DFT results

Q: What does PBEsol+SOC give for ordered AuMg0.5Zn0.5 in P4/mmm (in the unit cell of Au2AgZn) (remark: doubtful)?
A: The mean Fermi speed is 10.74 10⁵ m/s.

Q: What does SevenNet-0+D3(BJ) (machine-learned potential) give for SrSnSeO6 in P312?
A: The average volume per atom is 13.9 Å³/atom.

Q: What does DD-RSH-CAM give for InGa4PAs4 in R3m?
A: The theoretical Eg (direct) is 0.896 eV.

Q: What does PET-OMAD-S (machine-learned potential) give for LaO in Fm-3m?
A: The Poisson's ratio (Voigt–Reuss–Hill average) is 0.257, the polycrystalline longitudinal sound velocity is 5.594 km s⁻¹, the transverse wave speed cT in a polycrystalline solid is 3.201 km s⁻¹ and the Debye temperature from elastic constants is 413.0 K.
When it is measured, the Debye temperature is 305 K (polycrystal, calorimetric, normal-state heat capacity).

Q: What does HISS+SOC give for Be2CdZnTe4 in P3m1?
A: The elastic modulus C13 is 28.05 GPa, the elastic modulus C33 is 122.9 GPa, the elastic modulus C44 is 22.53 GPa, the Poisson's ratio (Voigt–Reuss–Hill average) is 0.277, the polycrystalline longitudinal sound velocity is 4.030 km s⁻¹ and the transverse wave speed cT in a polycrystalline solid is 2.240 km s⁻¹.

Q: What does r²SCAN give for CSi7 in Amm2?
A: The density of states N(E) averaged over approximately EF ± 0.2 eV is 0.054 states/eV per atom, the G_Hill is 75.87 GPa, the Young's modulus (Voigt–Reuss–Hill average) is 183.9 GPa, the Poisson's ratio (Voigt–Reuss–Hill average) is 0.212, the estimated Vickers hardness (empirical correlation) is 11.46 GPa and the polycrystalline longitudinal sound velocity is 9.136 km s⁻¹.

Task: estimate the EAM (force field) result for Fe2Co in P-3m1.
Answer: average volume per atom 11.5 Å³/atom

Q: What does LDA give for NiSi2 in Fm-3m (+2.25% shear, axes [110] and [001]) (remark: without LO-TO splitting)?
A: The ω_max(Γ) is 344 cm^-1.

Q: What does PBEsol give for LuAl2GaN4 in Pmm2?
A: The low-frequency dielectric constant is 10.2.

Task: estimate the PBEsol result for CsSrH2F in P4/mmm (at 0.5 GPa) (remark: without LO-TO splitting).
Answer: ω_max(Γ) 1087 cm^-1

Task: estimate the PBEsol result for Rb2AuBr in Fm-3m.
Answer: frequency of the lowest Γ-point optical mode (negative values denote imaginary frequencies) 53.11 cm^-1, ε∞ (isotropic average) 3.891, n∞ (orientational average) 1.972 and optical anisotropy Δn (ne − no) 0.000

Task: estimate the r²SCAN result for C54 TiGe2 in Fddd (+1% (100) biaxial strain).
Answer: theoretical energy gap 0.00 eV
Experiment gives unstrained TiGe2 (Fddd) a band gap of 0 eV (metallic, no gap).

Q: What does r²SCAN give for CuMg2GaS4 in I-4?
A: The crystal density is 3.128 g/cm³, the average nearest-neighbor distance is 2.334 angstrom, the cell parameter a is 5.488 angstrom, the c is 10.93 angstrom and the mean Mg-site bond distance (CN = 4) is 2.445 angstrom.

Task: estimate the r2SCAN+D3(BJ) result for SrAl2S4 in I422 (+0.8% biaxial strain in the (110) plane) (remark: without LO-TO splitting).
Answer: ω_max(Γ) 517 cm^-1

Q: What does RS-DDH give for NaNbF6 in Fm-3m (in the unit cell of InNbF6)?
A: The theoretical energy gap is 12.01 eV.

Q: What does rev-vdW-DF2 give for Sc2TaNbSe8 in C2 (remark: doubtful: it includes the strain energy of another functional's geometry)?
A: The formation enthalpy is -0.98 eV/atom.